| formula | symmetry | system | method | remark | result | lab value |
|---|---|---|---|---|---|---|
| Zn3STe2 | Cc | - | r2SCAN meta-GGA | - | me* 0.14 m_0 | - |
| tungsten hemicarbide | Pbcn | - | HISS | - | average DOS within approximately ±0.4 eV of the Fermi level 0.377 states/eV per atom | - |
| InAl3As4 | Pmm2 | Si substituting for Al (site 2 of 2), 1 in 12 | r2SCAN meta-GGA | - | unit-cell edge length a 4.105 Å; unit cell dimension b 8.158 Å; c-axis length 5.757 Å; mean distance between the dopant and its 4 nearest neighbours 2.426 Å; change in average atomic volume -0.139 % | - |
| Al2InMgSr | Imm2 | Ca_Sr center, 1 out of 9 | r2SCAN meta-GGA | - | substitution energy 0.26 eV | - |
| RbCaCl3 | P4/mbm | (101) surface, 8.7 Å film | r2SCAN meta-GGA | - | electron affinity 1.86 eV | - |
| Hf2SeTe3 | Pm | free-standing 2D crystal, N = 2 layers | vdW-DF3-opt2 | - | work function φ 5.00 eV | - |
| LuB2C2 | P4/mbm | - | r2SCAN meta-GGA | - | unit-cell edge length a 5.307 Å; c-axis length 3.453 Å; ρ 7.535 g/cm3; average nearest-neighbour interatomic distance 1.736 Å; mean Lu–neighbor distance (16 nearest neighbors) 2.661 Å | a = 5.321, c = 3.447 Å (neutron powder diffraction) |
| NiHfSc | Pnma | (0 0 1) surface, 3.8 Å slab | r²SCAN+rVV10 | - | average DOS within approximately ±0.2 eV of the Fermi level 1.267 states/eV per atom | - |
| MnFe7 | Cmmm | (010) surface, 3.9 Å film | r2SCAN meta-GGA | doubtful | E_surf 2.38 J/m^2 | - |
| Sn2In3Ni5 | Cmcm | (0 1 0) surface, 12.7 Å slab | r2SCAN meta-GGA | - | E_surf 1.29 J/m^2 | - |
| La3ZnO6 | Cmc21 | neutral La vacancy (site 1 of 2), 40-atom cell, from the pure elements | r2SCAN meta-GGA | doubtful: a reported test of magnetic order or of stability may not show what is said of it | formation energy 13.65 eV | - |
| Mo4Nb | I4/m | - | r²SCAN+rVV10 | - | average DOS within approximately ±0.2 eV of the Fermi level 0.494 states/eV per atom | - |